Calculated properties

NdSi2Tc6 (I4/mmm, no. 139)
functional: r²SCAN
formation energy: -0.37 eV atom⁻¹

GaLiZn (Pnma, no. 62)
functional: r²SCAN
formation energy: -0.24 eV atom⁻¹

Be2La2O5 (C2/c, no. 15)
functional: r²SCAN
formation energy: -3.36 eV atom⁻¹

AlGaLi (Cmcm, no. 63)
functional: r²SCAN
formation energy: -0.19 eV atom⁻¹

BaO6SrTh2 (Pmc21, no. 26)
functional: r²SCAN
formation energy: -3.62 eV atom⁻¹

Bi2Sn2Te5 (P-3m1, no. 164)
functional: r²SCAN
formation energy: -0.27 eV atom⁻¹

CaHPd (Pmma, no. 51)
functional: r²SCAN
formation energy: -0.61 eV atom⁻¹

ClLaSe (Pnma, no. 62)
functional: r²SCAN+rVV10
formation energy: -2.52 eV atom⁻¹

AlCl6In (C2, no. 5)
functional: r²SCAN+rVV10
formation energy: -1.64 eV atom⁻¹

BaCuScTe3 (Cmcm, no. 63)
functional: HSE06+D3
formation energy: -1.41 eV atom⁻¹

O5V2 (P4/n, no. 85)
functional: PBE0
formation energy: -2.38 eV atom⁻¹
experimental value: O5V2 (Pmmn): formation enthalpy = -1551 kJ/mol (powder, 298 K, standard enthalpy quoted from the CRC Handbook)

BiO4Pa (R-3m, no. 166)
functional: r²SCAN+rVV10
formation energy: -2.92 eV atom⁻¹

Cs2PdSe2 (Immm)
functional: PBEsol
formation energy: -0.91 eV atom⁻¹

O3PbTe (P21/m, no. 11)
functional: rev-vdW-DF2
formation energy: -1.18 eV atom⁻¹

Ac3Cu2Se2 (R-3m)
functional: r²SCAN
formation energy: -1.30 eV atom⁻¹

LiPb2RbTe3 (P-6m2, no. 187)
functional: r²SCAN+rVV10
formation energy: -0.79 eV atom⁻¹

Cs4KP3Th (C2/m, no. 12)
functional: r²SCAN+rVV10
formation energy: -0.69 eV atom⁻¹

CdO12V4Zn (P-1, no. 2)
functional: r²SCAN
formation energy: -2.31 eV atom⁻¹

ThO(CO3) (Amm2)
functional: r²SCAN+rVV10
formation energy: -2.85 eV atom⁻¹

BiCuZr (F-43m, no. 216)
functional: PBE
formation energy: 0.08 eV atom⁻¹

BrHO (P212121, no. 19)
functional: r²SCAN+rVV10
formation energy: -0.41 eV atom⁻¹

C8LaTh3 (C2, no. 5)
functional: r²SCAN+rVV10
formation energy: -0.38 eV atom⁻¹

LiSe3Sn2 (Immm, no. 71)
functional: r²SCAN+rVV10
formation energy: -0.69 eV atom⁻¹

Li3NO3W (P63mc, no. 186)
functional: r²SCAN
formation energy: -1.99 eV atom⁻¹

Th2Pb (I4/mcm)
functional: r²SCAN
formation energy: -0.36 eV atom⁻¹

Bi4MgNb2O12 (Fmm2, no. 42)
functional: r²SCAN
formation energy: -2.09 eV atom⁻¹

KO6Os2 (Fm-3m, no. 225)
functional: PBEsol
formation energy: -1.22 eV atom⁻¹

AlTiZn (Cmmm, no. 65)
functional: r²SCAN
formation energy: -0.38 eV atom⁻¹

Li2PPd (P63/mmc, no. 194)
functional: r²SCAN
formation energy: -0.72 eV atom⁻¹

AlCuMg (Imma, no. 74)
functional: PBEsol
formation energy: -0.18 eV atom⁻¹

BrCd2I (P3m1, no. 156)
functional: r²SCAN
formation energy: -0.63 eV atom⁻¹

Mg3O4Sr (I-42m, no. 121)
functional: HSE06
formation energy: -2.58 eV atom⁻¹